When Ba2ZrTiO6 [P4/mmm] (+2.4% biaxial strain in the (001) plane, other dimensions held) is calculated with PBE, the hole effective mass mh* harmonically averaged over directions is 1.248 m_e.

We ran PBE on Hf2VMoN4 [P4mm] (remark: not the ground state) and found that its crystal density is 10.76 g/cm3, its mean nearest-neighbour (NN) spacing is 2.108 Å, its lattice constant a is 3.131 Å, its cell parameter along the c axis is 8.812 Å and its avg. NN distance at the V site (6 neighbors) is 2.192 Å.

When InGaAl2O6 [R3] is calculated with PBEsol, the modulus of rigidity (Hill average) is 108.9 GPa, the Young's modulus (Voigt–Reuss–Hill average) is 277.7 GPa, the second-order elastic constant C11 is 395.0 GPa, the second-order elastic constant C12 is 162.7 GPa and the second-order elastic constant C13 is 109.3 GPa.

We ran PET-OMAD-S+D3(BJ) (machine-learned potential) on ZrSi3O8 [R3m] (at 2 GPa) and found that its volume is 19 Å³ per atom.

When SiC [Cm] is calculated with TPSS, the electronic density of states near the Fermi level (within about 0.2 eV) is 0.109 states/eV per atom.

When HfSnP2I2 [Pm] is calculated with MACE-MPA-0 (machine-learned potential) (remark: doubtful: it includes the strain energy of another functional's geometry), the ΔHf is -0.4 eV/atom.

We ran PBE+D4 on In5P4As [I-4m2] (+0.75% biaxial strain in the (001) plane) (remark: doubtful: the gap is so narrow that the bands may be inverted) and found that its hole effective mass mh* harmonically averaged over directions is 0.066 m_e.

We ran r2SCAN on InGaPAs [R3m] (+0.75% uniaxial strain along [0001]) (remark: without LO-TO splitting) and found that its top zone-centre optical mode is 320 cm-1.

When HFeS2 [Pnnm] is calculated with TPSS, the electronic density of states near the Fermi level (within about 0.2 eV) is 0.284 states/eV per atom, the spin polarisation in the vicinity of the Fermi level is 21.69 % and the largest atomic spin magnetic moment is 0.652 μB.

We ran rSCAN on NbTaV2Si4 [Pmmm] and found that its electronic density of states near the Fermi level (within about 0.2 eV) is 0.545 states/eV per atom.

When a two-dimensional structure of ZrTe2I2 is calculated with PBEsol, the CBM depth below vacuum is 4.3 eV.

We ran HSE06 on a two-dimensional structure of BePS3 and found that its ionization potential (IP) is 6.7 eV.

When cubic PbTiO3 is calculated with PBE, the modulus of rigidity (Hill average) is 90.80 GPa, the Young's modulus (Voigt–Reuss–Hill average) is 231.9 GPa, the second-order elastic constant C11 is 284.4 GPa, the second-order elastic constant C12 is 118.0 GPa and the second-order elastic constant C44 is 96.25 GPa. Measurements on PbTiO3 (Pm-3m) find a C11 of 234 GPa (cubic paraelectric, 783 K) and a C44 of 62 GPa (cubic paraelectric, 783 K). Measurements on PbTiO3 (P4mm) find a Young's modulus of 81 GPa (298 K).

We ran PW91 on a sheet of In2SeS and found that its computed energy gap is 1.8 eV.

When Mg2CaHgO4 [R3m] (at 20 GPa) is calculated with r2SCAN+D3(BJ), the me* is 0.52 m_e.

We ran GFN1-xTB (tight binding) on r-BN [R3m] and found that its volume is 9 Å³ per atom. As measured, BN (F-43m) has a volume of 5.91 Å³/atom (diffraction).

We ran optB88-vdW on NaLaRu2O6 [P4/mmm] (on the lattice of NaLaSn2O6) and found that its electronic density of states near the Fermi level (within about 0.2 eV) is 0.539 states/eV per atom, its spin polarisation in the vicinity of the Fermi level is -1.45 % and its largest atomic spin magnetic moment is 1.123 μB.

When TiWC [P3m1] (-1% biaxial strain in the (10-10) plane) is calculated with PBEsol, the electronic density of states near the Fermi level (within about 0.2 eV) is 0.363 states/eV per atom, the average Fermi velocity is 2.253 10⁵ m/s, the total energy per atom referenced to zero strain is 3.945 meV/atom and the mean in-plane stress σ∥ (positive = tensile) is -4.913 GPa.

When Ga2Al3BSb6 [P3m1] is calculated with PET-OMAD-S (machine-learned potential), the softest optical mode frequency at q = 0 (negative if unstable) is 28.95 cm-1.

When CoRh [P2_1/m] (on the lattice of CoFe) is calculated with RPBE (remark: doubtful), the average Fermi velocity is 2.478 10⁵ m/s.

When CoCuSn8 [C222] is calculated with SevenNet-l3i5 (machine-learned potential), the modulus of rigidity (Hill average) is 9.78 GPa, the Young's modulus (Voigt–Reuss–Hill average) is 27.61 GPa, the polycrystalline Poisson's ratio ν (Hill average) is 0.412, the aggregate compressional wave velocity VP is 2.957 km/s, the polycrystalline transverse sound velocity is 1.142 km/s and the Debye characteristic temperature from elastic data is 134.1 K.

When TaNbCN [P4/mmm] (+1.2% biaxial strain in the (100) plane) is calculated with WC, the electronic density of states near the Fermi level (within about 0.2 eV) is 0.406 states/eV per atom and the average Fermi velocity is 8.276 10⁵ m/s.

We ran PBE on TiFe2Sn3Bi [Pnma] and found that its magnetic moment is 0.0 μB per atom.

We ran PBE on TiMn3O6 [R3] and found that its me* is 3.52 m_e.

When MgZrO3 [Amm2] is calculated with GW (G₀W₀@PBE), the computed energy gap is 3.3 eV.

We ran PBE on GaAlN2 [Cm] and found that its lattice constant a is 11.65 Å, its b lattice parameter is 3.173 Å, its cell parameter along the c axis is 7.522 Å, its crystal density is 4.626 g/cm3, its mean nearest-neighbour (NN) spacing is 1.918 Å and its angle between the a and c axes of the conventional cell is 105.0 deg.

We ran PBEsol on Sc2O3 [R-3] and found that its volume is 12 Å³ per atom. In the lab, Sc2O3 (Ia-3) shows a volume of 11.96 Å³/atom (diffraction).

When Li2TaNbO6 [R-3] (at 4 GPa) is calculated with PBEsol, the me* is 0.62 m_e.

We ran PBE+D3(BJ) on WMo3S8 [P-6m2] (+0.5% biaxial strain in the (0001) plane) and found that its me* is 0.61 m_e.

We ran PBE+U on Gd3Cu4Ga7 [C2/m] and found that its volume is 18 Å³ per atom.

We ran rev-vdW-DF2 on YbGePCl [R3m] (remark: 4f levels left out) and found that its computed energy gap is 1.2 eV.

When La3ScO6 [Cm] is calculated with r2SCAN (remark: doubtful), the me* is 4.55 m_e.